Computed values

[revPBE] YRe₂GeC (Cmcm, no. 63): density of states N(E) averaged over approximately EF ± 0.4 eV = 0.567 states/eV per atom
[DFT-r2SCAN] arsenopyrite-type CoSb₂: density of states N(E) averaged over approximately EF ± 0.4 eV = 0.201 states/eV per atom
[DFT-r2SCAN] Mn2AlB2 MAB phase (Cmmm): density of states N(E) averaged over approximately EF ± 0.4 eV = 0.515 states/eV per atom, spin polarization near the Fermi level = -39.67 %, maximum spin magnetic moment on a single atom = 2.355 μB; vs observed: ordered moment = 0.71 μB (for Mn, at 1.6 K, by neutron diffraction)
[DFT-r2SCAN] Sn₃Ge₃Si₄ (R3m, no. 160): density of states N(E) averaged over approximately EF ± 0.4 eV = 0.044 states/eV per atom
[DFT-PBEsol] tetragonal WSi₂, neutral tungsten vacancy defect, 27 atoms per supercell: density of states N(E) averaged over approximately EF ± 0.4 eV = 0.171 states/eV per atom
[optB88-vdW] rock-salt AlAs (Fm-3m): density of states N(E) averaged over approximately EF ± 0.4 eV = 0.358 states/eV per atom
[r²SCAN+D3(BJ)] WHfSe₂Te₂ (P-6m2, no. 187), tellurium-site antimony, 1 of 8 replaced (remark: doubtful: the cell's symmetry or starting geometry may have kept it from a lower structure): density of states N(E) averaged over approximately EF ± 0.4 eV = 0.442 states/eV per atom
[DFT (LDA)] SnSiGe₂S₄Se₄ (Pm, no. 6), neutral sulfur vacancy defect (next to 2 Ge and 1 Sn), 24 atoms per supercell (remark: doubtful): density of states N(E) averaged over approximately EF ± 0.4 eV = 0.142 states/eV per atom